1. stannite SnCdCu₂Te₄, I_Te, 1 in 16: PET-OMat-S+D3(BJ) (machine-learned potential) substitution energy E_sub -0.1 eV
2. PbBa₂F₆ (Immm, orthorhombic), (001) face, 12.8 Å film: SOGGA E_vac − E_CBM 0.6 eV
3. TiMo5IrAg (Pmm2), Au substituting for Ag, 1 in 4: r2SCAN meta-GGA lattice parameter along the a axis 5.002 angstrom, cell parameter along the b axis 5.018 angstrom, cell length c 4.980 angstrom, avg. dopant–NN distance (12 neighbors) 2.816 angstrom, relative variation of the volume per atom 0.042 %
4. Pb₃SSeTe (C2/m, monoclinic), (100) face, 13.0 Å film: HISS theoretical band gap 1.3 eV
5. Ni₃CoMo₄Ge₄ (Pm, monoclinic): PET-OMat-S (machine-learned potential) incompressibility 205 GPa
6. L21 GaCo₂Nb: BLYP density of electronic states g(E) within roughly 0.2 eV on either side of the Fermi level 0.426 states/eV per atom, Fermi velocity averaged over the Fermi surface 2.750 10⁵ m/s, degree of spin polarisation around EF 21.96 %, maximum atom-resolved spin moment 0.924 μB
7. RbCl3 (P-1), (100) surface, 5.5 Å film: DFT (PBEsol) VBM depth below vacuum 6.9 eV
8. TlCsBr₂ (R3̄m, rhombohedral), Te_Br, 1 in 14: r²SCAN+rVV10 substitution energy E_sub 3.0 eV
9. InAlGa₄Sc₂O₁₂ (C2, monoclinic): MACE-MPA-0 (machine-learned potential) V/N 12 Å3/atom
10. Al₅PAs₂Sb₂ (R3m, rhombohedral), V_Al (q = 0) (site 1 of 5), 40-atom cell, from the pure elements: r2SCAN meta-GGA (remark: doubtful) formation energy E_f 3.5 eV
11. Au₃La₃Sb₄ (I4̄3d, cubic), P_Sb, 1 in 16: r2SCAN meta-GGA theoretical maximum gap around the Fermi energy 0.779 eV, theoretical gap between the highest occupied and lowest unoccupied levels 0.779 eV [observed: undoped Au3La3Sb4 (I-43d): band gap 0.15 eV (polycrystal, optical reflectivity)]
12. monoclinic AlNbO4 (C2/m), Cd substituting for Al, 1 in 6: r²SCAN+D3(BJ)-ATM total magnetization of the cell 1 μB, maximum atom-resolved spin moment 0.373 μB
13. Ta₂NbTi₅C₆ (Amm2, orthorhombic): PET-OMAD-S (machine-learned potential) incompressibility 223 GPa
14. RhNiTa (C2, monoclinic): HSE06 hybrid DFT (remark: doubtful: the cell and its end members may not have kept one structure) formation energy referenced to the Immm phases of TaRh₂ and TaNi₂ -73.60 meV per atom
15. Al₂GaPAs₂ (Immm, orthorhombic), (100) face, 3.6 Å film: r2SCAN meta-GGA E_vac − E_CBM 4.6 eV
16. MgNiSi (P4/nmm), Cu substituting for Ni, 1 in 8: HSE06 hybrid DFT substitution energy E_sub 0.8 eV
17. Cu₄PtIr₃ (C2/m, monoclinic): rVV10 density of electronic states g(E) within roughly 0.4 eV on either side of the Fermi level 1.112 states/eV per atom
18. Ti4TaRu3Al2 (P4mm): DFT (PBEsol) C33 167.8 GPa, C44 76.25 GPa, Poisson's ratio (Hill) 0.324, polycrystalline longitudinal sound velocity 5.659 km/s, speed of sound (shear waves, polycrystal) 2.888 km/s, θD^el 390.0 K
19. ZnMn₂C (R3̄m, rhombohedral), (112̄0) face, 8.4 Å film: HSE06 hybrid DFT (remark: doubtful: it includes the strain energy of another functional's geometry) surface energy per unit area 1.9 J/m^2
20. Sn₂SiGeTe₆ (P31m, trigonal): HSE06 hybrid DFT density of electronic states g(E) within roughly 0.4 eV on either side of the Fermi level 0.287 states/eV per atom
21. SrPdRhGe2 (P4/nmm), neutral Ge-on-Pd antisite, 30-atom cell: SG4 density of electronic states g(E) within roughly 0.4 eV on either side of the Fermi level 0.389 states/eV per atom
22. NiAs-type BaO, Lu_Ba, 12.5% Lu: vdW-DF-cx (remark: doubtful) total magnetization of the cell 0.347 μB, maximum atom-resolved spin moment 0.061 μB
23. Mn₂MgO₈ (P3̄m1, trigonal), 2D sheet, 2 layers: rVV10 E_vac − E_CBM 6.9 eV
24. ZnMgSr₂ (R3m, rhombohedral), (112̄0) face, 7.1 Å film: r²SCAN+SOC (remark: doubtful: it includes the strain energy of another functional's geometry) surface energy per unit area 0.5 J/m^2
25. AlGaMn₄ (Cmmm, orthorhombic): DFT (PBEsol) (remark: without LO-TO splitting) highest Γ-point phonon frequency 372 cm^-1
26. In₃ZrHf₃ (P6₃/m, hexagonal), (0001) face, 12.5 Å film: DFT (PBEsol) work function Φ 4.2 eV
27. Ti₃HfP₂ (I4mm, tetragonal): DFT (PBEsol) C33 337.6 GPa, C44 90.11 GPa, Poisson's ratio (Hill) 0.270, polycrystalline longitudinal sound velocity 6.366 km/s, speed of sound (shear waves, polycrystal) 3.573 km/s, θD^el 479.9 K
28. NiCoFe₆ (R3̄m, rhombohedral), Co_Fe (q = 0) (next to 8 Fe), 32-atom cell, from the pure elements: r²SCAN+rVV10 formation energy E_f -0.5 eV
29. InCa₃O (Pm3̄m, cubic): r2SCAN meta-GGA formation energy from the elements -1.6 eV atom⁻¹
30. SnIr (P3̄m1, trigonal), Co_Ir, 1 in 18: DFT (PBEsol) substitution energy E_sub 0.4 eV
31. Pt₅Co₃ (Cmmm, orthorhombic), V_Pt (q = 0) (site 2 of 3), 32-atom cell: r2SCAN meta-GGA average nearest-neighbor outward relaxation at the defect site -0.057 angstrom, maximum change in position of a host atom 0.072 angstrom
32. Al₃Ga₄P₂As₅ (Cm, monoclinic), V_As (q = 0) (site 5 of 5), 42-atom cell, from the pure elements: vdW-DF2 (remark: doubtful: it includes the strain energy of another functional's geometry) formation energy E_f 3.1 eV